DFT results

crystal  space group  system  method  remark  result  observed
Cu4SnSiTe6  P1  -  the study of doping limits (r2SCAN+rVV10, against HSE06's band edges)  -  p-type doping limit above the valence-band top -0.62 eV; n-type doping limit below the conduction-band bottom 0.18 eV  -
Zn8In7AlS16Cl8  P2  Li on Zn's site  the study of a defect in DD-RSH-CAM (on r2SCAN's structures)  -  defect's acceptor level by DD-RSH-CAM, above the valence-band top 0.90 eV; defect's deepest level by DD-RSH-CAM, from the nearer band edge 0.90 eV  -
Ga₃SnTe₄  C2/m, monoclinic  -  r2SCAN+rVV10  -  formation energy -0.35 eV/atom  -
IrLa₃O₇  Cmcm, orthorhombic  (101) facet  the study of adsorption in HSE06 (starting from r2SCAN's structures)  -  adsorption energy of CO by HSE06 -2.00 eV  -
Ca₂Na₃O₆Sb  Fddd, orthorhombic  (103) facet  r2SCAN  -  adsorption energy of whole H2 in r2SCAN -0.08 eV  -
Eu₃GaO  Pm3̄m, cubic  -  r2SCAN  -  formation energy -1.44 eV/atom  -
Co₂IrPt  Pmma, orthorhombic  -  r2SCAN  -  largest atomic moment 2.20 μB; magnetisation 1.15 T; size of the spin polarisation at Fermi level 27 %; lead of parallel spins over the best other order 5 meV per magnetic atom  -
Hf2TiSi4SbSe  Amm2  -  r2SCAN  -  volume 17.3 Å³/atom  -
cubic barium fluoride  -  -  G0W0 with the Bethe-Salpeter equation (from r2SCAN)  -  energy of the lowest direct exciton by G0W0 and the Bethe-Salpeter equation 9.27 eV; calculated binding energy of the exciton that the optical gap counts 1.29 eV  -
CsLaO2  R-3m  (10-11) surface  r2SCAN+rVV10  -  surface energy 0.71 J/m2  -
BeCo₂W  Fm3̄m, cubic  (211) facet  r2SCAN  -  work function 4.37 eV  -
ordered Hf₀.₅Zr₀.₅O₂  P2₁/c, monoclinic  -  HSE06  -  calculated band gap 5.37 eV  -
Ga₂Hf₆Ir  I4/mcm, tetragonal  neutral Ga monovacancy, Ga-rich  r2SCAN  -  formation energy 2.59 eV  -
NaFeAs2O7  P-1  -  r2SCAN+U  -  shear modulus 31 GPa; Young's modulus 74 GPa  -
C40 tantalum digermanide  -  -  PBEsol  -  volume 15.8 Å³/atom  volume 15.79 Å³/atom (diffraction)
Hf₂TaW₃  P3̄m1, trigonal  (202̄1) facet  r2SCAN  -  surface energy 2.61 J/m2  -
Pd₃Se₄Sr  Pm3̄n, cubic  -  r2SCAN  -  density 6.79 g/cm³; energy above competing phases 68 meV/atom; cohesive energy 3.84 eV/atom; states at Fermi level 0.06 per eV per atom  -
Cu₃Ir  Pnma, orthorhombic  -  r2SCAN  -  volume 12.3 Å³/atom  -
Cd₃Ga₃O₁₄SbSi₂  P321, trigonal  (213̄1) facet  PBEsol  -  surface energy 1.05 J/m2  -
Na₃O₆Pr₂Y  C2/c, monoclinic  (001) facet  band alignment in G0W0 (on r2SCAN's bands)  4f levels left out  ionisation energy by G0W0 5.84 eV; electron affinity by G0W0 -0.39 eV; barrier for holes from silicon by G0W0 at the most stable face -0.10 eV; limiting barrier from silicon by G0W0 -0.10 eV; barrier for electrons from silicon by G0W0 at the most stable face 5.01 eV  -
B₅Ba₁₀CuN₁₂  P4₂/m, tetragonal  (001) facet  r2SCAN  -  surface energy 0.61 J/m2  -
Cs2K2Mg3F10  I4/mmm  -  HSE06  -  calculated least direct gap 8.83 eV  -
Al₃Na  P6₃/mmc, hexagonal  (0001) facet  r2SCAN  -  surface energy 0.54 J/m2  -
Pd7Se6  Pm-3m  -  r2SCAN  -  formation energy -0.36 eV/atom  -